Calculated properties

formula	space group	case	theory	result	observed
antifluorite dimagnesium plumbide	-	uniaxial strain ε = -1% along [110]	PBEsol	DOS near E$_{F}$ (about ±0.2 eV) 0.099 states/eV per atom; total energy per atom referenced to zero strain 0.467 meV atom⁻¹; σ$_{uniaxial}$ (tensile > 0) -0.578 GPa	-
AsGa$_{4}$Sb$_{3}$	#42	-	PBE	mean atomic volume 28 A^3/atom	-
InLa$_{2}$O$_{6}$Sc	#146	-	LDA	calculated minimum vertical band gap 4.316 eV	-
GeO$_{4}$Si	#18	at 2 GPa	PBE	mean atomic volume 9 A^3/atom	-
ScInN2	R-3m	-	PET-OMat-S (machine-learned potential)	single-crystal elastic constant C44 74.32 GPa	-
W2MoS6	-	sheet, +2.4% uniaxial strain in its plane, at right angles to a shortest lattice vector, other dimensions held	PBEsol	CBM depth below vacuum 4.1 eV	-
aluminium oxide (Al$_{2}$O$_{3}$)	#160	uniaxial strain ε = +1.6% along [0001]	rigid-ion Morse (force field)	mean atomic volume 9 A^3/atom	unstrained Al2O3 (R-3c): volume = 8.47 Å³/atom (diffraction)
Nb2VN3	P-6m2	+2.4% biaxial strain in the (0001) plane	r2SCAN	lattice parameter a 2.962 Å; c lattice constant 16.67 Å; density 7.310 g/cm3; average nearest-neighbor distance 2.195 Å; minimum first-shell coordination distance d$_{min}$ of Nb 2.223 Å; largest Nb–ligand distance in the first coordination shell 2.239 Å	-
WPdSi	I4mm	on the lattice of WGeSi	PBE	calculated E$_{gap}$ 0.0 eV	-
Mo$_{5}$N$_{6}$Ta	#12	-	PBE	ΔH$_{f}$ -0.6 eV atom⁻¹	-
In6P5As	Pm	-	PBEsol	electron effective mass 0.03 mₑ	-
S$_{2}$Se$_{6}$TaW$_{3}$	#6	+1.5% [001] uniaxial strain, lateral dimensions fixed	PBE+D3(BJ)	DOS near E$_{F}$ (about ±0.4 eV) 0.255 states/eV per atom; total energy per atom referenced to zero strain 0.755 meV atom⁻¹; σ$_{uniaxial}$ (tensile > 0) 0.973 GPa	-
MgO$_{3}$Zn$_{2}$	#186	-	r2SCAN	total energy with respect to the P3m1 configuration with 33% unlike-atom pairs 0.248 meV atom⁻¹	-
Br$_{3}$ClNa$_{4}$	#221	at 0.5 GPa	PBEsol	lattice parameter a 5.820 Å; density 3.092 g/cm3; average nearest-neighbor distance 2.910 Å; minimum first-shell coordination distance d$_{min}$ of Na 2.910 Å; largest Na–ligand distance in the first coordination shell 2.910 Å; volume strain ε$_{V}$ -2.104 %	-
trigonal Se	P3121	-	PET-MAD-S 1.6+D3(BJ) (machine-learned potential)	single-crystal elastic constant C44 15.13 GPa; Poisson's ratio from the Hill-averaged bulk and shear moduli 0.239; longitudinal acoustic velocity (polycrystalline average) 2.219 km s⁻¹; isotropic aggregate V$_{S}$ 1.300 km s⁻¹; Debye temperature Θ$_{D}$ from the average sound velocity 142.0 K	C44 = 14.9 GPa (hexagonal, single crystal, 300 K), Poisson's ratio = 0.27 (from measured elastic constants, ultrasonic), longitudinal speed of sound = 3350 m/s (293 K), Debye temperature = 150 K (hexagonal, determined at low temperature); Se (amorphous): transverse speed of sound = 0.96 km/s (290 K)
1T-hafnium disulphide	-	(0001) in-plane biaxial strain of -3%	LDA	total energy per atom referenced to zero strain 22.77 meV atom⁻¹; average in-plane stress (tensile positive) -6.272 GPa	-